[MACE-MPA-0 (machine-learned potential)] BaCa4Te5 [C2/m]: VRH shear modulus G = 22.25 GPa, E_Hill = 54.76 GPa, ν_VRH = 0.230, aggregate compressional wave velocity VP = 3.790 km s⁻¹, transverse wave speed cT in a polycrystalline solid = 2.243 km s⁻¹, Debye characteristic temperature from elastic data = 225.9 K
[PET-OMAD-S (machine-learned potential)] MgV2S2O4 [C2/m]: VRH shear modulus G = 19.28 GPa, E_Hill = 46.69 GPa, highest zone-center phonon frequency of the computed cell = 873.7 cm^-1, alloy formation enthalpy from the C2/m parent compounds MgV₂O₆ and MgV₂S₆ = 23.73 meV/atom, ν_VRH = 0.211, aggregate compressional wave velocity VP = 4.147 km s⁻¹
[MACE-MPA-0 (machine-learned potential)] ZnAlInTiO₆ [R3]: VRH shear modulus G = 59.79 GPa, E_Hill = 156.0 GPa, elastic stiffness c11 = 240.7 GPa, elastic stiffness c12 = 109.0 GPa, elastic stiffness c13 = 65.14 GPa, elastic stiffness c33 = 239.5 GPa
[PET-MAD-S 1.6 (machine-learned potential)] ZrV₂N [P4/nmm]: VRH shear modulus G = 69.85 GPa, E_Hill = 187.2 GPa, elastic stiffness c11 = 334.6 GPa, elastic stiffness c12 = 155.8 GPa, elastic stiffness c13 = 121.5 GPa, elastic stiffness c33 = 297.3 GPa
[PET-OMat-S (machine-learned potential)] V₆Mo₃Ti₂Cr [Immm]: VRH shear modulus G = 22.60 GPa, E_Hill = 65.03 GPa, highest zone-center phonon frequency of the computed cell = 282.0 cm^-1, alloy formation enthalpy from the Fm3̄m parent compounds V₂MoCr and V₂MoTi = 1.953 meV/atom, ν_VRH = 0.438, aggregate compressional wave velocity VP = 5.369 km s⁻¹
[PET-OMat-S (machine-learned potential)] MgCdHgCuO4 [Cm]: VRH shear modulus G = 21.92 GPa, E_Hill = 60.19 GPa, ν_VRH = 0.373, aggregate compressional wave velocity VP = 3.976 km s⁻¹, transverse wave speed cT in a polycrystalline solid = 1.790 km s⁻¹, Debye characteristic temperature from elastic data = 248.8 K
[DFT-r2SCAN] lonsdaleite (C) [P63/mmc]: VRH shear modulus G = 554.4 GPa, E_Hill = 1179 GPa, elastic stiffness c11 = 1244 GPa, elastic stiffness c12 = 94.38 GPa, elastic stiffness c13 = 5.80 GPa, elastic stiffness c33 = 1355 GPa [lab value: C (Fd-3m): Young's modulus 1143 GPa (single crystal); C (diamond, Fd-3m): shear modulus 533 GPa (polycrystal, 298 K)]
[PET-OMAD-S (machine-learned potential)] InB₂N₂P [I4̄m2]: VRH shear modulus G = 99.83 GPa, E_Hill = 252.6 GPa, elastic stiffness c11 = 307.3 GPa, elastic stiffness c12 = 49.49 GPa, elastic stiffness c13 = 145.7 GPa, elastic stiffness c33 = 359.5 GPa